First-principles data

compound  symmetry  system  lab value  functional  result
tetragonal Hf2Ir2Co2InSi  P-4m2, No. 115  -  -  PBEsol+DMFT  largest lasting moment of a d shell in the paramagnet 0.522 μB; largest instantaneous moment of a d shell 1.464 μB; mass enhancement of the quasiparticles 1.584
triclinic C9H7N5  P-1, No. 2  at 3 GPa  C9H7N5 (P-1) at ambient pressure: volume 10.68 Å³/atom (293 K, diffraction)  r2SCAN+D3(BJ)-ATM  volume 8.7 Å³ per atom
monoclinic Cd6S2SeTe3  Cm, No. 8  +1% biaxial strain in the (001) plane  -  HSEsol  theoretical band gap 1.14 eV
hexagonal IrGa2Al6  P-62m, No. 189  -  -  r2SCAN  formation energy -0.28 eV per atom